Computed values

## LiBiSb7InTe14 in Pm
MACE-MPA-0+D3(BJ) (machine-learned potential) results
volume: 31.0 Å^3/atom

## ordered In₀.₅Ga₀.₅Se in P3m1, No. 156, nanosheet, N = 3 layers
PET-OMat-S+D3(BJ) (machine-learned potential) results
energy of cleavage: 0.30 J/m^2

## Y2Te2Se, sheet
DFT (PBEsol) results
VBM depth below vacuum: 5.72 eV

## MgScAlO₄ in R3m, No. 160, Mgᵢ× defect, 28-atom supercell, +0.5% in-plane biaxial strain, (0001)-oriented in the ordered crystal's frame
DFT (LDA) results
calculated width of the largest electronic gap close to E_F: 3.573 eV
calculated energy gap between occupied and unoccupied states: 0.154 eV

## Ba₂SnPbO₆ in I4/m, No. 87, (100) surface plane, slab thickness = 5.9 Å
rVV10 results
remark: doubtful: it includes the strain energy of another functional's geometry
surface formation energy: 1.04 J/m^2

## ordered Sn₀.₀₆₂₅Ge₀.₀₆₂₅Si₀.₈₇₅ in Cm, No. 8
PET-OMat-S (machine-learned potential) results
heat of formation: 0.04 eV atom⁻¹

## Ba₂CuO₂Se in P4/mmm, No. 123, Baᵢ× defect, 24-atom supercell, elemental reference states
DFT (PBE) results
remark: doubtful
energy of formation: 0.95 eV

## BGaAlP₃ in Imm2, No. 44, (010) surface plane, slab thickness = 7.2 Å
HSE06@PBE results
calculated lowest direct bandgap: 1.768 eV

## W₂MoS₃Se₃ in Cm, No. 8
MACE-MPA-0+D3(BJ) (machine-learned potential) results
remark: without LO-TO splitting
highest Γ-point phonon frequency: 430 cm⁻¹

## LiCuO₂ in C2/m, No. 12, (100) surface plane, slab thickness = 7.5 Å
SevenNet-0 (machine-learned potential) results
surface formation energy: 0.19 J/m^2

## Au₃Ag in C2/m, No. 12, (010) surface plane, slab thickness = 5.7 Å
DFT (PBEsol) results
average nearest-neighbor distance: 2.756 Å
extent of the slab's atomic coordinates along the surface normal: 4.171 Å
smallest interatomic separation: 2.740 Å

## WSSe in P6̄m2, No. 187, S_{W}× defect (next to 6 S), 24-atom supercell
B3LYP results
remark: doubtful
calculated width of the largest electronic gap close to E_F: 1.101 eV
lab value: WSSe (P3m1): optical gap 1.89 eV (film, 1 layer, 4 K, reflectance contrast and photoluminescence)

## ordered Hf₀.₆Ti₀.₄N in R3̄m, No. 166, V_{Hf}× defect (site 2 of 2), 40-atom supercell
DFT (PBE) results
average outward relaxation of the first-neighbor shell around the defect: 0.078 Å
maximum displacement of a host atom from its unrelaxed position: 0.110 Å

## ScBiSSeTe, Te_{S}× defect (next to 2 Bi and 4 Sc) in a sheet, 20-atom supercell
DFT (PBE) results
remark: doubtful
EA: 4.82 eV

## ScGa₃C₃ in P6̄m2, No. 187
DFT (r2SCAN) results
volume: 13.9 Å^3/atom

## Cu₂ScAlO₄ in P3̄m1, No. 164
DFT (PBE) results
calculated width of the largest electronic gap close to E_F: 1.884 eV
calculated energy gap between occupied and unoccupied states: 1.884 eV

## SrZrTe6 in Amm2
PBE+D3(BJ) results
volume: 29.0 Å^3/atom

## SnGeS2Se2 in Pm, sheet, 1 layer
PBE+D3(BJ) results
average nearest-neighbor distance: 2.520 Å
thickness t measured between outermost atomic centres: 3.032 Å
unit-cell parameter a: 3.625 Å
b: 6.283 Å

## CsI₃ in Pnma, No. 62, (001) surface plane, slab thickness = 10.5 Å
MACE-MPA-0 (machine-learned potential) results
surface formation energy: 0.07 J/m^2

## ZnSiN2 in R3m, neutral Si-on-N antisite (next to 3 Si and 1 Zn), 28-atom cell
DFT (PBEsol) results
average outward relaxation of the first-neighbor shell around the defect: 0.239 Å
maximum displacement of a host atom from its unrelaxed position: 0.380 Å

## ordered Ga₀.₂₅Al₀.₇₅N in P3m1, No. 156, C_{N} defect (site 4 of 4), 6.25% C doping, +3% biaxial strain in the (0001) plane
HSE06+D3(BJ) results
remark: doubtful
calculated width of the largest electronic gap close to E_F: 2.454 eV
net spin magnetization integrated over the cell: 1 Bohr magnetons
largest on-site spin moment: 0.317 Bohr magnetons
lab value: Ga0.25Al0.75N (alloy, wurtzite, P63mc): band gap 5.25 eV (film, 300 K, deep-UV photoluminescence)

## Sn3Si5 in R3m, neutral Si vacancy (site 3 of 5), 32-atom cell
DFT (PBE) results
average outward relaxation of the first-neighbor shell around the defect: 0.474 Å
maximum displacement of a host atom from its unrelaxed position: 0.845 Å

## ordered Ta₀.₅Nb₀.₅N in P6̄m2, No. 187
DFT (PBEsol) results
volume: 10.7 Å^3/atom

## ordered NiS₀.₅Se₀.₅ in P6̄m2, No. 187
PET-OMat-S (machine-learned potential) results
heat of formation: -0.24 eV atom⁻¹

## CuPt-ordered GaAlAs2 in R3m, (11-20) surface, 6.0 Å film
revPBE+D3(BJ) results
remark: doubtful: it includes the strain energy of another functional's geometry
surface formation energy: 1.09 J/m^2

## L12 Pd₃Sn
PET-MAD-S 1.6 (machine-learned potential) results
volume: 16.1 Å^3/atom
lab value: volume 15.71 Å³/atom (diffraction)

## L12 Ni₃Fe in Pm3̄m, No. 221, (111) surface plane, slab thickness = 6.1 Å
DFT (PBEsol) results
mean density of states in a window of roughly ±0.2 eV centred on E_F: 0.945 states/eV per atom
DOS spin polarization near E_F: -68.29 %
largest on-site spin moment: 2.989 Bohr magnetons

## CoCrFeO₄ in Imma, No. 74
DFT (PBE) results
remark: not the ground state
ρ: 5.437 g cm⁻³
average nearest-neighbor distance: 1.956 Å
unit-cell parameter a: 5.734 Å
b: 5.912 Å
c lattice constant: 8.317 Å
mean interatomic distance between iron and its 6 nearest neighbouring atoms: 1.961 Å

## ordered Mg₀.₅Zn₀.₅Se in P3m1, No. 156, Ga_{Zn} defect, 1 out of 9
DFT (PBEsol) results
remark: doubtful
net spin magnetization integrated over the cell: 0.499 Bohr magnetons
largest on-site spin moment: 0.125 Bohr magnetons

## Al in Fm3̄m, No. 225, (110) surface plane, slab thickness = 8.5 Å
DFT (r2SCAN) results
remark: doubtful: it includes the strain energy of another functional's geometry
surface formation energy: 1.14 J/m^2
lab value: Al (fcc, Fm-3m): mean surface energy 1.14 J/m²

## PdNiSi in P6̄2m, No. 189
DFT (PBEsol) results
volume: 12.3 Å^3/atom

## ordered SrHf₀.₅Ti₀.₅O₃ in I4/m, No. 87, (100) surface plane, slab thickness = 8.5 Å
DFT (PBE) results
surface formation energy: 1.04 J/m^2